Computed values

In3AlP4 (space group Amm2), -1% uniaxial strain along [010]
functional: HSE06@PBE
computed band gap: 1.68 eV
expt.: In3AlP4 (alloy, P63mc): band gap = 2.05 eV (nanostructure, 300 K, cathodoluminescence)

CoCu$_{2}$Al$_{3}$ (space group P4/mmm)
functional: PET-OMat-S (machine-learned potential)
B$_{0}$: 133 GPa

MnFeNi$_{6}$ (space group P4/mmm), uniaxial strain ∥ [001]: +1.2%
functional: PBE
volume: 11.3 Å3/atom

ZrMoO$_{5}$ (space group I4mm)
functional: HSE06@PBE
computed direct band gap: 2.662 eV

Si2CGe (space group R3m)
functional: WC
D(E) averaged from about 0.2 eV below to about 0.2 eV above E$_{F}$: 0.235 states/eV per atom
average v$_{F}$: 8.260 10⁵ m/s

MnFeNi$_{2}$ (space group Pmmm), -1% (100) biaxial strain
functional: PBE
D(E) averaged from about 0.2 eV below to about 0.2 eV above E$_{F}$: 0.894 states/eV per atom
DOS spin polarization near E$_{F}$: -46.79 %
maximum spin magnetic moment on a single atom: 3.294 μB
E$_{strain}$: 2.247 meV/atom
average in-plane stress (tensile positive): -2.962 GPa

SnSiO4 (space group Cmmm), +1% uniaxial strain along [001]
functional: GW (G0W0 from PBE)
computed band gap: 3.62 eV

RuCuAl (space group F$\bar{4}$3m), under biaxial strain of +3% in the (111) plane, other dimensions fixed
functional: PBE
E$_{strain}$: 23.09 meV/atom
average in-plane stress (tensile positive): 7.713 GPa